Computed values

With DFT (PBEsol), we obtain for the neutral point defect Vac_Si (site 4 of 4) in Co₅Ni₃Si₄ (cobalt nickel silicide) (space group Pm) (24-atom simulation cell, with respect to the elemental phases) a defect formation energy of 3.52 eV.
With hybrid DFT (HSE06), we obtain for Fr₃Cu₂AgSb₂ (francium copper silver antimonide) (space group C2/m) a volume of 38.4 Å³/atom.
Calculations on intermetallic ScRh₃ (space group Pm-3m) with r²SCAN+SOC yield an energy of formation of -0.65 eV/atom. Experiment gives it a formation enthalpy of -206.8 kJ/mol (powder, direct synthesis calorimetry).
With hybrid DFT (HSE06), we obtain for the (11-20) surface of LiLuTe₂ (lithium lutetium telluride) (space group P-3m1) (film thickness 8.4 Å) a calculated smallest direct gap of 2.505 eV.